compound; symmetry; case; theory; remark; result; expt.
W₃VGeSi₇; P4mm; -; DFT (PBEsol); -; incompressibility 214 GPa; -
RuRh₂Zn; I-4m2; -; DFT (LDA); -; volume 13.1 A^3/atom; -
Ti₂Mo₂S₅Se₃; P3m1; shear strain of +3.38% between the [11-20] and [1-100] directions; DFT (r2SCAN); -; electronic DOS in a window of about ±0.4 eV centered on the Fermi energy 0.231 states/eV per atom; -
LaScIn₂O₆; R-3; constrained to the LaAlIn₂O₆ lattice; optPBE-vdW; -; lowest ω_opt(Γ) (< 0 if imaginary) 108.6 1/cm; -
B₃As₂Sb; P-4m2; -; hybrid DFT (HSE06); -; formation energy per atom 0.07 eV per atom; -
RePd₈; I4/mmm; -; MACE-MPA-0 (machine-learned potential); -; formation energy per atom 0.01 eV per atom; -
SnNb2O6; C2/c; -2.4% uniaxial strain along [100]; DFT (PBEsol); -; "E(ε) − E(0) 3.063 meV/atom; axial stress under uniaxial loading (tensile positive) -3.128 GPa"; -
GeN; Pnnm; -; r2SCAN+D3(BJ); without LO-TO splitting; top zone-centre optical mode 878 1/cm; -
TiSi₃C₄; Amm2; -; mBEEF; -; electron band mass 0.56 mₑ; -
hexagonal CdTe; -; -; DFT (PBEsol); -; volume 34.2 A^3/atom; CdTe (F-43m): volume 34.01 Å³/atom (diffraction)
Cd₄HgSTe₄; R3m; -; hybrid DFT (HSE06); -; theoretical electronic band gap 0.73 eV; -
Ga₄NAs₃; Cm; -; DFT (r2SCAN); -; volume 19.5 A^3/atom; -
W₂Ti₂CuAl₃; P4mm; -; DFT (LDA); -; theoretical electronic band gap 0.00 eV; -
BaCuGe₃; I4mm; -; DFT (r2SCAN); -; "crystal density 6.563 g cm⁻³; nearest-neighbor distance averaged over all atoms 2.710 Å; cell length a 4.553 Å; lattice parameter c 10.22 Å; mean Cu-site bond distance (CN = 5) 2.534 Å"; -
Na₅BiF₈; C2/m; -; DFT (PBEsol); doubtful: it relaxed to a cell whose proportions differ from the given one's by over 8%; electron band mass 1.20 mₑ; -
Hf2TiV3In2C2; Fmmm; -; vdW-DF2; -; electronic DOS in a window of about ±0.4 eV centered on the Fermi energy 0.921 states/eV per atom; -
Sr2RuZnO6; I4/m; -; DFT (r2SCAN); -; net magnetization 0.20 μ_B/atom; -
NbCo₄Al₅; P4/mmm; -; DFT (r2SCAN); -; volume 12.3 A^3/atom; -
SrMgSb; I4/mmm; -; PBEsol+D3; -; lowest ω_opt(Γ) (< 0 if imaginary) 62.86 1/cm; -
In2Ga3As3Sb2; R3m; -; MACE-MPA-0 (machine-learned potential); -; formation energy per atom -0.19 eV per atom; -
RbPtO₆I; P312; constrained to the KPtO₆I lattice; DFT (r2SCAN); -; "lowest ω_opt(Γ) (< 0 if imaginary) 92.76 1/cm; mean electronic dielectric constant ε∞ 3.852; orientationally averaged refractive index in the long-wavelength limit 1.963; Δn (ne − no) -0.517"; -
h-BN; -; +0.75% [1-100] uniaxial strain; G0W0+BSE; -; "binding energy Eb of the lowest-energy direct exciton 0.841 eV; photon energy of the first optically allowed exciton resonance 5.739 eV; 589 nm refractive index with excitonic contributions included 2.115"; "unstrained BN (hexagonal (graphite-like), P63/mmc): refractive index 1.8 (300 K, infrared); unstrained BN (hexagonal, P63/mmc): exciton binding energy 130 meV"
wurtzite CdO; P63mc; +1.5% biaxial strain in the (10-10) plane; r2SCAN+D4; -; volume 16.2 A^3/atom; unstrained CdO (Fm-3m): volume 12.94 Å³/atom (diffraction)
TlScF₆; R-3; under 10 GPa; DFT (PBEsol); -; theoretical electronic band gap 3.96 eV; -
W4SeS3Te4; Cm; -; SOGGA; -; harmonic average of the effective mass of holes over crystal directions 1.249 mₑ; -
Sc₂N; P-3m1; constrained to the Sc₂O lattice; SevenNet-l3i5 (machine-learned potential); -; lowest ω_opt(Γ) (< 0 if imaginary) 180.2 1/cm; -
ScGa₄N₅; I4/m; -; PET-MAD-S 1.6 (machine-learned potential); -; incompressibility 239 GPa; -
BiSeCl; Pmmn; -; HSE06+D3; -; theoretical Eg^dir 1.888 eV; -
HfV₃S₆; R-3; -; hybrid DFT (HSE06); -; "crystal density 4.464 g cm⁻³; nearest-neighbor distance averaged over all atoms 2.321 Å; cell length a 9.058 Å; lattice parameter c 16.45 Å; mean nearest-neighbour (NN) distance of vanadium for a coordination number of 9 2.578 Å"; -
Cd₃Zn₂S₄Se; R3m; -1.5% [11-20] uniaxial strain; DFT (r2SCAN); -; "E(ε) − E(0) 0.989 meV/atom; axial stress under uniaxial loading (tensile positive) -0.902 GPa"; -
SrLaAuGa; F-43m; -; hybrid DFT (HSE06); -; theoretical electronic band gap 0.00 eV; -
ScBi₂S₄Br; C2/m; -; BEEF-vdW; without LO-TO splitting; top zone-centre optical mode 289 1/cm; -